DFT results

1. Ga2O3 (gallium oxide) (Ia-3, No. 206): HSE06 D_calc 6.271 g/cm^3, nearest-neighbor distance averaged over all atoms 1.938 Å, cell parameter a 9.260 Å, Ga-site bond length averaged over the 6 nearest neighbours 1.996 Å [observed: Ga2O3 (Ia-3): a = 9.255 Å (film, X-ray diffraction); Ga2O3 (α, R-3c): density = 6.44 g/cm³ (X-ray density)]
2. SiC (silicon carbide) (Imm2, No. 44), external pressure of 5 GPa: PET-MAD-S 1.6 (machine-learned potential) (remark: without LO-TO splitting) ω_max(Γ) 920 cm⁻¹ [observed: SiC (3-layer polytype, F-43m) at ambient pressure: highest zone-centre phonon = 795 cm⁻¹ (Raman)]